Simulation summary

hexagonal Os₃LuB₂ (P6/mmm, No. 191), osmium-site platinum (Pt_Os), 1 of 18 replaced
functional: r2SCAN
density of states N(E) averaged over approximately EF ± 0.4 eV: 0.515 states/eV per atom

trigonal AgAlS₂ (silver aluminum sulfide) (P3m1, No. 156), (11-20) surface, 15.7 Å thin film
functional: PBEsol
calculated VBM–CBM gap: 1.52 eV
experiment: bulk AgAlS2 (I-42d): band gap = 3.13 eV (single crystal, room-temperature gap)

rhombohedral ZnK₄AsP (R3m, No. 160)
functional: r2SCAN
volume: 35.3 Å3/atom

BiSbTe₃, atomically thin sheet
functional: LDA
electron affinity: 4.53 eV

TiNbAlC (P-3m1), neutral Ti vacancy, 32-atom cell, from the pure elements
functional: PBE
formation energy: 5.66 eV

hexagonal Pt₆SiGe₂ (P-6, No. 174)
functional: PBE
density of states N(E) averaged over approximately EF ± 0.4 eV: 0.210 states/eV per atom

monoclinic HfSSe (P2₁/m, No. 11), atomically thin sheet, thickness of 2 layers
functional: HSE06@PBE
calculated VBM–CBM gap: 1.63 eV

orthorhombic ordered WGe₀.₅Si₁.₅(0 1 0) slab (Amm2, No. 38), 6.9 Å thin film
functional: PBEsol
mean nearest-neighbour distance: 2.536 Å
distance between the top and bottom atomic planes of the slab: 5.068 Å
shortest nearest-neighbor distance: 2.467 Å

lautite (CuAsS), neutral argon interstitial (Arᵢ), pure-element reservoirs, 24-atom supercell
functional: PET-OMAD-S (machine-learned potential)
formation energy: 3.04 eV

H4MgMnO4, sheet
functional: LDA+U
remark: not the ground state
maximum local spin moment: 4.493 μ_B

hexagonal rhenium diboride (P6₃/mmc, No. 194), boron-site carbon (C_B), 1 of 16 replaced
functional: PBEsol
ΔE_sub: 1.46 eV

tetragonal AlVO₄ (aluminum vanadate) (I-4m2, No. 119), (1 0 0) surface, 5.5 Å thin film
functional: PBE
calculated Eg (direct): 0.851 eV

ZrSnS2Te2 (P3m1)
functional: PBE+D3(BJ)
cell length a: 3.829 Å
c-axis length: 12.35 Å

rhombohedral ordered AlP₀.₈As₀.₂ (R3m, No. 160)
functional: HSEsol
calculated largest gap near EF: 1.937 eV
calculated energy gap between occupied and unoccupied states: 1.937 eV

tetragonal ordered CsCl₀.₅Br₀.₅ (P4/mmm, No. 123)
functional: r2SCAN
cell length a: 5.992 Å
c-axis length: 4.240 Å

monoclinic ordered Hf₀.₅Zr₀.₅Se₂ (P2/c, No. 13), atomically thin sheet, thickness of 2 layers
functional: rev-vdW-DF2
remark: doubtful
electron effective mass m*: 0.34 m_e

rhombohedral WMo₃S₄Se₄ (R3m, No. 160), atomically thin sheet, thickness of 2 layers
functional: HSE06
remark: doubtful
VBM depth below vacuum: 4.86 eV

monoclinic Pt₃Te₂Se₄ (C2/m, No. 12)
functional: PBE+D3(BJ)
mean nearest-neighbour (NN) distance of tellurium for a coordination number of 3: 2.659 Å

NaTl-type ZnLi(1 1 1) slab (Fd-3m, No. 227), 3.5 Å thin film
functional: PET-OMat-S (machine-learned potential)
E_surf: 1.12 J/m2

Na3YCl6 (R-3), (11-20) surface, 10.5 Å film
functional: HSE06@PBE
calculated Eg (direct): 5.929 eV

monoclinic TiCs₂PS (P2/m, No. 10), phosphorus-site selenium (Se_P), 1 of 5 replaced
functional: PBEsol
remark: doubtful: it includes the strain energy of another functional's geometry
ΔE_sub: -0.72 eV

tetragonal ZnHgCd₂Te₄ (I-4, No. 82), neutral antisite mercury on the cadmium sublattice (Hg_Cd) (site 1 of 2), 40-atom supercell
functional: HSE06@PBE
calculated largest gap near EF: 0.953 eV
calculated energy gap between occupied and unoccupied states: 0.953 eV

Sc2In (P63/mmc)
functional: PBE
density of states N(E) averaged over approximately EF ± 0.2 eV: 1.375 states/eV per atom

rhombohedral In₂AgLi₂ (R3m, No. 160), neutral lithium vacancy (V_Li) (8-fold site), pure-element reservoirs, 35-atom supercell
functional: PBE
formation energy: 0.51 eV